First-principles data

At the r2SCAN+rVV10 level, C12H13CsO9 (P-1) shows an n-type DOS effective mass of 8.4 m0, a 300 K effective density of conduction-band states N<sub>C</sub> of 6.2e+20 cm⁻³, an energy separation to the next conduction band of 0.02 eV, a valence-band hole effective mass of 16 m0, a density of states effective mass of holes of 11 m0 and a valence band effective density of states N<sub>v</sub> at 300 K of 9.3e+20 cm⁻³.
According to HSE, NTe2O7 (Pnma) has a calculated energy gap of 0.0 eV.
According to r²SCAN, Zr<sub>10</sub>Sn<sub>3</sub>Bi<sub>3</sub> (#189) has an E<sub>f</sub> of -0.5 eV atom⁻¹.
According to r2SCAN+U, Sr3LaCo2O8 (Cm) has a valence-band separation E<sub>v1</sub> − E<sub>v2</sub> within the VBM spin channel of 0.06 eV.
According to r²SCAN, La<sub>12</sub>Ni<sub>6</sub>Ga (#204) has a calculated energy gap of 0.0 eV.
At the r²SCAN level, EuHg3 (P63/mmc) shows a d ln M/d ln V of 0.01 and a hydrostatic bulk modulus of 41.6 GPa.
According to r²SCAN, Y<sub>2</sub>RhCu (#11) has a number of electrons in occupied 4d states per Y atom of 2.0, an yttrium 4d band centre (filled states only, Fermi level at zero) of -2.11 eV, a number of electrons in occupied 4d states per Rh atom of 8.5, a rhodium 4d band centre (filled states only, Fermi level at zero) of -2.41 eV, a number of electrons in occupied 3d states per Cu atom of 9.7 and a copper 3d band centre (filled states only, Fermi level at zero) of -3.31 eV.
At the r2SCAN+rVV10 level, C<sub>18</sub>H<sub>6</sub>Mg<sub>3</sub>O<sub>12</sub> (#148) shows a band gap pressure coefficient of -31.9 meV/GPa, a calculated dE_g/d ln V of 2.03 eV, a calculated derivative of the smallest direct gap with respect to ln V of 2.11 eV and a hydrostatic bulk modulus of 63.7 GPa.
At the r²SCAN level, CaAg<sub>4</sub>P<sub>2</sub> (#166) shows a cell volume per atom of 19 A^3/atom.
According to r2SCAN+U+rVV10, Tl<sub>2</sub>NiCl<sub>8</sub> (#12) has a thallium electric field gradient (V<sub>zz</sub>) of -21.0 ×10²¹ V/m², an EFG asymmetry (Tl) of 0.26, a nickel electric field gradient (V<sub>zz</sub>) of 0.26 ×10²¹ V/m², an EFG asymmetry (Ni) of 0.51, a Ni NQCC (absolute value) of 1.01 MHz and a highest pure quadrupole resonance frequency of nickel of 0.529 MHz.
According to r²SCAN, Y<sub>4</sub>MnGa<sub>12</sub> (#229) has an average volume of yttrium atoms by Bader partitioning of 15.5 Å^3, an average volume of manganese atoms by Bader partitioning of 14.2 Å^3 and an average volume of gallium atoms by Bader partitioning of 19.9 Å^3.
According to r²SCAN, YCuSe2 (P1) has a mean net atomic charge of Y from Bader analysis of 1.95 e, a mean net atomic charge of Cu from Bader analysis of 0.36 e and a mean net atomic charge of Se from Bader analysis of -1.15 e.
According to r2SCAN + spin-orbit coupling, YbBPO<sub>5</sub> (#154) has an E<sub>g</sub> (r2SCAN+SOC) of 0.23 eV.
At the r²SCAN level, AlGeO3 (P-31m) shows a m<sub>h</sub> (∥ ab) of 1.9 m0 and a hole effective mass along the c axis of 0.36 m0.
According to r2SCAN+rVV10, K<sub>5</sub>Na<sub>3</sub>Br<sub>8</sub> (#166) has a number of electrons in occupied 3p states per K atom of 6.0, a mean energy of the filled potassium 3p states measured from the valence band edge of -11.46 eV, a number of electrons in occupied 4p states per Br atom of 5.8 and a mean energy of the filled bromine 4p states measured from the valence band edge of -0.63 eV.
According to r²SCAN, BaIr<sub>4</sub>Sn<sub>6</sub> (#121) (remark: metallic, and in good metals electrons carry most of the heat) has a Pugh ratio (K/G) of 2.41, a longitudinal sound velocity of 4.18 km/s, a transverse sound velocity of 2.16 km/s, a mean sound speed of 2.42 km/s, a Debye temp. of 256 K and a κ<sub>min</sub> of 0.60 W m-1 K-1.
At the r2SCAN shifted to the HSE06 gap level, α-BP<sub>3</sub>N<sub>6</sub> shows a zero-frequency electronic refractive index of 2.03, an optical permittivity ε<sub>opt</sub> of 4.11, a RI at 589 nm of 2.06, a long-wavelength refractive-index anisotropy of 0.053, a birefringence Δn at 589 nm of 0.055 and a V-number of 51.
At the r²SCAN level, Y<sub>3</sub>CrAl<sub>3</sub>Sn<sub>2</sub> (#189) shows an Y 4d partial density of states at the Fermi level per eV per Y atom of 0.36, a Cr 3d partial density of states at the Fermi level per eV per Cr atom of 0.30, an Al 3p partial density of states at the Fermi level per eV per Al atom of 0.11, a Sn 5s partial density of states at the Fermi level per eV per Sn atom of 0.008 and a Sn 5p partial density of states at the Fermi level per eV per Sn atom of 0.12.
At the r²SCAN level, Ni<sub>12</sub>As<sub>5</sub> (#87) shows a reflectance at 450 nm of 42 %, a reflectance at 550 nm of 50 %, a reflectance at 633 nm of 56 % and a reflectance at 650 nm of 57 %.
When Zr2Te4O11Cl2 (P-1) is measured, the volume is 16.95 Å³/atom (100 K, diffraction). According to r2SCAN+rVV10, Zr<sub>2</sub>Te<sub>4</sub>O<sub>11</sub>Cl<sub>2</sub> (#2) has a cell volume per atom of 17 A^3/atom.
At the r²SCAN level, Sr<sub>6</sub>Y<sub>2</sub>Ga<sub>4</sub>O<sub>15</sub> (#5) shows a rigidity modulus of 48.6 GPa, a modulus of elasticity of 124 GPa, a Poisson's ratio of 0.28, a density ρ of 5.05 g/cc, a hydrostatic bulk modulus of 92.0 GPa and a universal elastic anisotropy (A<sub>U</sub>) of 0.24.
According to r²SCAN, Sc<sub>2</sub>Mn<sub>3</sub>Ir (#12) has a DOS at E<sub>F</sub> of 0.74 per eV per atom.
According to r²SCAN, In<sub>4</sub>B<sub>6</sub>O<sub>15</sub> (#146) has a m<sub>n</sub>* parallel to the (001) plane of 0.56 m0 and an electron effective mass along c of 0.55 m0.
According to r2SCAN+U, BaCo<sub>4</sub>InO<sub>7</sub> (#1) has an n-type DOS effective mass of 6.2 m0, a 300 K effective density of conduction-band states N<sub>C</sub> of 3.8e+20 cm⁻³, an energy separation to the next conduction band of the same spin of 0.50 eV, an energy of the opposite-spin conduction band minimum above the CBM of 0.05 eV, a valence-band hole effective mass of 4.5 m0 and a density of states effective mass of holes of 3.0 m0.
According to r²SCAN, KSm(SO<sub>4</sub>)<sub>2</sub> (#2) has a minimum S–O interatomic distance of 1.47 Å, a minimum Sm–O interatomic distance of 2.37 Å and a minimum K–O interatomic distance of 2.63 Å.
At the r2SCAN shifted to the HSE06 gap level, Li<sub>2</sub>SrZrO<sub>4</sub> (#121) shows a zero-frequency electronic refractive index of 1.84, an optical permittivity ε<sub>opt</sub> of 3.39, a RI at 589 nm of 1.87, a long-wavelength refractive-index anisotropy of 0.034, a birefringence Δn at 589 nm of 0.036 and a V-number of 44.
At the r²SCAN level, Ni (#225) shows an average volume of nickel atoms by Bader partitioning of 10.5 Å^3.
According to r²SCAN, ZrTi<sub>2</sub>NiPd<sub>3</sub>As<sub>4</sub> (#6) has an average volume of zirconium atoms by Bader partitioning of 13.9 Å^3, an average volume of titanium atoms by Bader partitioning of 10.6 Å^3, an average volume of nickel atoms by Bader partitioning of 13.0 Å^3, an average volume of palladium atoms by Bader partitioning of 18.2 Å^3 and an average volume of arsenic atoms by Bader partitioning of 20.6 Å^3.
According to r²SCAN, YCoSn<sub>3</sub> (#107) has an imaginary dielectric function ε<sub>2</sub> (interband only) at 0.5 eV of 63, an imaginary dielectric function ε<sub>2</sub> (interband only) at 0.75 eV of 33, an imaginary dielectric function ε<sub>2</sub> (interband only) at 1 eV of 31, an imaginary dielectric function ε<sub>2</sub> (interband only) at 1.25 eV of 44, an imaginary dielectric function ε<sub>2</sub> (interband only) at 1.5 eV of 36 and an imaginary dielectric function ε<sub>2</sub> (interband only) at 2 eV of 25.
At the r²SCAN level, Ba<sub>2</sub>EuB<sub>6</sub>O<sub>12</sub> (#148) shows a m<sub>n</sub>* parallel to the (001) plane of 0.67 m0 and an electron effective mass along c of 0.44 m0.
According to r2SCAN+rVV10, BaBiBr (#11) has an E<sub>f</sub> of -1.7 eV atom⁻¹.
According to r2SCAN+rVV10, TlAuPaTe<sub>4</sub> (#11) has a Te 5p partial density of states at the Fermi level per eV per Te atom of 0.076.